Simulation summary

| Compound | Space group | System | Method | Result | measured |
|---|---|---|---|---|---|
| Mg4STe3 | Pmn2_1, orthorhombic | Sb replacing Mg (Sb_Mg) (site 3 of 3), 1 in 16 | hybrid DFT (HSE06) | calculated widest DOS gap near the Fermi level E_F 1.198 eV; calculated E_gap (HOMO-LUMO) 1.198 eV; total spin moment per cell 1 μ_B; maximum local spin moment 0.406 μ_B | - |
| rhombohedral arsenic(III) telluride | - | - | HISS | calculated widest DOS gap near the Fermi level E_F 0.600 eV; calculated E_gap (HOMO-LUMO) 0.600 eV | As2Te3 (C2/m): band gap 0.43 eV |
| Cd3AsCl2Br | Pm | Te substituting for Cl (2-fold site), 1 in 8 | HSEsol | calculated widest DOS gap near the Fermi level E_F 0.867 eV; calculated E_gap (HOMO-LUMO) 0.654 eV; total spin moment per cell 1 μ_B; maximum local spin moment 0.637 μ_B | - |
| Sc4C3 | I-43d, cubic | Ru replacing Sc (Ru_Sc), 1 in 16 | hybrid DFT (HSE06) | calculated widest DOS gap near the Fermi level E_F 0.859 eV; calculated E_gap (HOMO-LUMO) 0.000 eV | - |